Calculated properties

Formula & Symmetry & System & Functional & Calculated VBM–CBM gap [eV] & experimental value \\
\hline
BaCd2P2 & P-3m1 & - & HSE06@PBE & 1.5 & band gap 1.46 eV (powder, photoluminescence) \\
TaWMoRh & F-43m & - & DFT-PBEsol & 0.0 & - \\
zinc-blende BeTe & - & +2% uniaxial deformation along [111] & PW91 & 2.0 & unstrained BeTe (F-43m): band gap 2.8 eV \\
zinc-blende Si0.5Ge0.5 & - & ε_biax = +1% in the (001) plane & DFT (LDA) & 0.3 & Si0.5Ge0.5 (alloy, amorphous): optical gap 1.45 eV (film, hydrogenated a-Si,Ge:H, about 50 at.% Ge, glow discharge, Tauc plot) \\
LaScO3 & P-6m2 & on the lattice of LaYO3 & HSEsol & 2.8 & unstrained LaScO3 (Pnma): band gap 6.0 eV (onset of optical conductivity) \\
VNbCB & R3m & - & DFT-PBEsol & 0.0 & - \\
TlBiS2 & R-3m & - & GW (G0W0@PBEsol) & 0.5 & band gap 0.4 eV \\
Ti2AlN & P63/mmc & at 5 GPa & DFT-PBEsol & 0.0 & Ti2AlN (MAX phase, P63/mmc) at ambient pressure: band gap 0 eV (a metal, no gap) \\
rock-salt ScAs & Fm-3m & +2.4% biaxial strain in the (001) plane & DFT (r2SCAN) & 0.0 & unstrained ScAs (Fm-3m): band gap 0 eV (metallic, no gap) \\
zinc-blende GaP & F-43m & using the AlP cell parameters & WC & 1.5 & unstrained GaP (sphalerite, F-43m): band gap 2.24 eV (298 K) \\
TiS2 & I41/amd & - & DFT (LDA) & 0.0 & TiS2 (P-3m1): band gap 0.2 eV (approximate, degenerate semiconductor) \\
vacancy-ordered double perovskite Cs2SnCl6 & Fm-3m & ε_biax = +0.5% in the (001) plane & DFT (LDA) & 2.5 & unstrained Cs2SnCl6 (cubic vacancy-ordered double perovskite, Fm-3m): optical gap 3.97 eV (powder, UV-visible reflectance/absorption) \\
GaBP2 & P-4m2 & - & DFT-PBE & 0.4 & - \\
RbCaSb & P4/nmm & - & DFT-PBEsol & 1.6 & - \\
Al3P2N & Imm2 & - & HSE06@PBE & 1.1 & - \\
NaTlO2 & R-3m & -3% biaxial (0001) strain at constant perpendicular cell length & PBEsol+D3(BJ) & 0.8 & - \\
α-AlF3 & R-3c & -1.5% biaxial strain in the (0001) plane & GLLB-SC & 13.6 & unstrained AlF3 (R-3c): band gap 11.0 eV (approximate value) \\
L12 PtAu3 & - & - & DFT-PBE & 0.0 & - \\
alpha-cristobalite GeO2 & - & - & HSE06@PBE & 5.3 & GeO2 (rutile, P42/mnm): band gap 4.68 eV \\
zinc-blende BP & - & 4 GPa & GW (G0W0@PBE) & 1.9 & BP (zinc blende, F-43m) at ambient pressure: band gap 2.0 eV \\
TiSiC2 & R3m & ε_biax = +0.75% in the (0001) plane & HSEsol & 2.1 & - \\
antifluorite Li2Se & - & - & hybrid DFT (HSE06) & 4.2 & - \\
NaHF2 & R-3m & - & HSE06+D3(BJ) & 9.3 & - \\
WMoGe & R3m & - & DFT-PBEsol & 0.0 & - \\